First-principles data

Calculations on Y3FeIn5 (space group P-62m) with GGA-PBEsol (remark: not the ground state; without LO-TO splitting) yield a highest optical phonon frequency at Γ of 183 cm-1.
Calculations on CoFe7 (space group Fm-3m) with HSE06 (remark: doubtful; without LO-TO splitting) yield a highest optical phonon frequency at Γ of 313 cm-1.
With AK13, we obtain for α-cristobalite GeO2 (space group P4_12_12) (+1.6% biaxial strain in the (100) plane) an orientationally averaged effective hole mass (harmonic average) of 3.613 m_0.
With LDA, we obtain for double perovskite Ba2MnWO6 (space group Fm-3m) (remark: not the ground state) a highest spin moment of any atom of 4.156 Bohr magnetons. As measured, it has an ordered moment of 4.5 μB (for Mn, give or take 0.1, at 2 K, by neutron diffraction, on a powder).
With HSE06, we obtain for Rh8Ge (space group I4/mmm) (+3% biaxial strain in the (110) plane) a calculated band gap of 0.00 eV.
With GW (G₀W₀@r2SCAN), we obtain for Sc2H2FBr3 (space group P3m1) (+4.5% shear strain between [11-20] and [0001]) a calculated smallest direct gap of 5.034 eV.
With GGA-PBEsol, we obtain for Rb2SeBr6 (space group Fm-3m) (on the lattice of Rb2SeCl6) a Poisson's ratio (Hill) of 0.316, a polycrystalline longitudinal elastic wave velocity vl of 3.386 km s⁻¹, an aggregate shear-wave velocity VS of 1.758 km s⁻¹ and a θD from elastic constants of 194.0 K.
Calculations on Pt3Rh2Al (space group Cmmm) (on the lattice of Pt3Cu2Al) with HISS yield a mean density of states in a window of roughly ±0.4 eV centred on EF of 0.719 states/eV per atom.